{"formula": "FeCo₂Ni", "sg": "P4/mmm", "case": "(110) face, film thickness 5.2 Å", "xc": "DFT-PBEsol", "calculated band-gap energy [eV]": 0.00}
{"formula": "SrCaSbI", "sg": "P4/mmm", "case": "(110) surface, 16.5 Å film", "xc": "DFT-PBEsol", "calculated band-gap energy [eV]": 0.21}
{"formula": "NaGeNO", "sg": "Pca21", "case": "(100) surface, 14.0 Å film", "xc": "HSE06@PBE", "calculated band-gap energy [eV]": 3.70}
{"formula": "hexagonal GaP", "case": "(101̄0) face, film thickness 13.4 Å", "xc": "SCAN", "calculated band-gap energy [eV]": 1.63, "observed": "GaP (P63mc): band gap = 2.19 eV (nanostructure, film, 10 K, photoluminescence excitation)"}
{"formula": "SiS₂", "case": "slab cut parallel to the (110) plane, film thickness ~14 Å", "xc": "DFT-HSE06", "calculated band-gap energy [eV]": 3.54}
{"formula": "NaSi₂N₃", "sg": "Cmc2₁", "case": "(110) face, film thickness 9.5 Å", "xc": "DFT-PBEsol", "calculated band-gap energy [eV]": 3.10}
{"formula": "Sr₃BaHF₇", "sg": "Amm2", "xc": "HSE03", "calculated band-gap energy [eV]": 5.75}
{"formula": "ilmenite-type MgSnO3", "sg": "R-3", "case": "(0001) surface, 19.0 Å film", "xc": "DFT-PBE", "calculated band-gap energy [eV]": 2.72, "observed": "MgSnO3 (phase not stated): optical gap = 3.38 eV (film, direct allowed, spray-deposited from 1:1 Mg:Sn solution, annealed at 500 C, Tauc plot)"}
{"formula": "GeSb₂Se₄", "sg": "R3m", "case": "2D slab, thickness 1 layer", "xc": "DFT (LDA)", "remark": "doubtful: the gap is so narrow that the bands may be crossed or inverted", "calculated band-gap energy [eV]": 0.06}
{"formula": "diamond-cubic Ge", "sg": "Fd-3m", "case": "(311) surface, 8.7 Å film, hydrogen-capped", "xc": "DFT-HSE06", "calculated band-gap energy [eV]": 1.79}
{"formula": "GeSiCSn", "sg": "P3m1", "case": "(11-20) surface, 7.4 Å film", "xc": "PBE+D3(BJ)", "calculated band-gap energy [eV]": 0.31}
{"formula": "Sc₂Al", "case": "slab cut parallel to the (101̄0) plane, roughly 13 Å in thickness, outermost Sc sites occupied by Mg", "xc": "DFT-PBE", "calculated band-gap energy [eV]": 0.00}